{"compound": "Ge4H", "system": "sheet, with Br for the outermost H", "method": "r²SCAN", "calculated E_gap [eV]": 0.16}
{"compound": "Al₂GaP₂As", "space_group": "P3m1", "system": "(112̄0) surface, slab thickness = 7.9 Å", "method": "GGA-PBE", "VBM depth below vacuum [eV]": 5.46}
{"compound": "CaMgTe₂", "space_group": "P3m1", "system": "neutral Ca on the Mg site, referenced to the elemental phases, 36 atoms per supercell, biaxial ε∥ = +1.2% in (0001)", "method": "MACE-MPA-0 (machine-learned potential)", "energy of formation [eV]": -1.13}
{"compound": "Fe2NiO3", "space_group": "I4/mmm", "method": "PET-OMat-S (machine-learned potential)", "c44 [GPa]": 55.49}
{"compound": "Si₃GeO₈", "space_group": "C2", "method": "rigid-ion Morse (force field)", "bulk modulus B0 [GPa]": 9}
{"compound": "D03 Fe₃Ga", "measured": "Fe3Ga (Pm-3m): volume 12.45 Å³/atom (diffraction)", "method": "GGA-PBEsol", "atomic volume [Å3/atom]": 11.4}
{"compound": "Ta₃Nb₂VN₆", "space_group": "P321", "method": "PET-OMAD-S (machine-learned potential)", "enthalpy of formation [eV atom⁻¹]": -1.29}
{"compound": "HfTi₄N₅", "space_group": "Immm", "method": "GGA-PBE", "density of states N(E) averaged over approximately EF ± 0.2 eV [states/eV per atom]": 0.418}
{"compound": "GeSb2Se2Te2", "space_group": "R-3m", "system": "Bi substituting for Se, 1 in 8", "method": "GGA-PBEsol", "length of lattice vector a [angstrom]": 4.099, "unit cell dimension c [angstrom]": 38.51, "avg. dopant–NN distance (6 neighbors) [angstrom]": 3.027, "volume change per atom [%]": 1.429}
{"compound": "TiMo4", "space_group": "I4/m", "system": "(110) surface, 10.0 Å film", "method": "DFT-LDA", "workfunction [eV]": 3.72}
{"compound": "iron palladium", "space_group": "R3̄m", "system": "(112̄0) surface, slab thickness = 8.0 Å", "method": "GGA-PBE", "net spin moment [μ_B/atom]": 1.64}
{"compound": "InAlPAs", "space_group": "P3m1", "system": "(11-20) surface, 4.1 Å film", "method": "PET-MAD-S 1.6 (machine-learned potential)", "surface energy γ [J m-2]": 0.56}
{"compound": "ScCuS2", "space_group": "P3m1", "system": "(11-20) surface, 7.4 Å film", "method": "GGA-PBEsol", "VBM depth below vacuum [eV]": 5.03}
{"compound": "tantalum disilicide", "space_group": "P3₂12", "system": "neutral Ta vacancy, 27-atom cell, Si-rich growth conditions", "method": "GGA-PBE", "energy of formation [eV]": 1.96}
{"compound": "Mg₂ZnO₃", "space_group": "P2/m", "system": "neutral O vacancy (site 3 of 4), 24-atom cell, chemical potentials of the pure elements", "method": "SevenNet-l3i5 (machine-learned potential)", "energy of formation [eV]": 5.64}
{"compound": "MgSn₂GeO₄", "space_group": "Pm", "system": "2D sheet, 1L nanosheet", "method": "PBEsol0", "calculated E_gap [eV]": 4.14}